Calculated properties

* B5Bi2As2Sb (R3m): HISS atomic volume 16.8 Å3/atom
* Li3YSc2S3Te3 (P31m), +1.6% biaxial strain in the (10-10) plane: r2SCAN atomic volume 25.4 Å3/atom
* AuRhSe2 (R-3m): HSE06 atomic volume 21.9 Å3/atom
* Sr4Mn4Sn3Ge (I4mm): PET-OMat-S (machine-learned potential) (remark: not the ground state) atomic volume 27.5 Å3/atom
* Cd5SSe2Te2 (R3m): HSE06 atomic volume 24.4 Å3/atom
* TiAgAl3 (P3m1): PBEsol atomic volume 17.8 Å3/atom
* InGa3Al4N8 (R3m): r2SCAN atomic volume 11.4 Å3/atom
* TaW2Mo5 (I4/mmm): r2SCAN+SOC atomic volume 16.0 Å3/atom
* TaMoRu3Ir3 (P-6m2): r2SCAN atomic volume 14.4 Å3/atom
* HgMn3STe3 (Amm2): PBEsol (remark: not the ground state) atomic volume 28.7 Å3/atom
* In2Al5As4Bi3 (R3m): HSE06 atomic volume 28.2 Å3/atom
* AlBP2 (P-4m2): PET-MAD-S 1.6 (machine-learned potential) atomic volume 15.8 Å3/atom
* Ca8CoPt (Fm-3m): r2SCAN+rVV10 atomic volume 34.5 Å3/atom
* Cd2Sn2AsP2Sb (C2): r2SCAN atomic volume 28.4 Å3/atom
* NiAs-type SnCu (P63/mmc): HISS atomic volume 18.7 Å3/atom [measured: volume 19.33 Å³/atom (diffraction)]
* VSiW (I4mm): PBEsol atomic volume 13.6 Å3/atom
* VNi (P2/m): PBEsol atomic volume 11.4 Å3/atom
* ScCuCo2C (P4/mmm): HSE06 (remark: doubtful: the cells may be in different spin or electronic states, so their differences needn't come from the stated change) atomic volume 11.3 Å3/atom
* Mo3S2Se4 (P-3m1): BEEF-vdW atomic volume 21.2 Å3/atom
* Hf2TiTe6 (C2/m): BEEF-vdW atomic volume 31.1 Å3/atom
* BaF2 (barium difluoride) (P-62m): PBEsol atomic volume 17.3 Å3/atom [measured: BaF2 (Fm-3m): volume 19.86 Å³/atom (diffraction)]
* Ag2InCl3 (Immm): MACE-MPA-0 (machine-learned potential) atomic volume 26.6 Å3/atom
* Pt3CuAl2 (P3m1): PET-MAD-S 1.6 (machine-learned potential) atomic volume 14.7 Å3/atom
* RbTlPdF3Br (Pm), -2% biaxial strain in the (001) plane: r2SCAN atomic volume 21.8 Å3/atom
* Ti2MoRu (P4/mmm): rev-vdW-DF2 atomic volume 15.0 Å3/atom
* ZrP2O6F2 (P-3m1), +1% biaxial strain in the (0001) plane: HSE06+D3(BJ) atomic volume 13.7 Å3/atom
* LiBaAs (P-6m2): r2SCAN atomic volume 27.4 Å3/atom
* Na2MgZnAs2 (P-4m2): r2SCAN atomic volume 21.6 Å3/atom
* Cs2Ba2BiSb (P-4m2): r2SCAN+D3(BJ)-ATM atomic volume 53.1 Å3/atom
* Al6P3AsSb2 (P3m1): PBEsol atomic volume 23.5 Å3/atom
* HfTi2Ga (Pmmm): HSE06 atomic volume 17.7 Å3/atom
* ZrPtPdZn (F-43m): HSE03 atomic volume 16.5 Å3/atom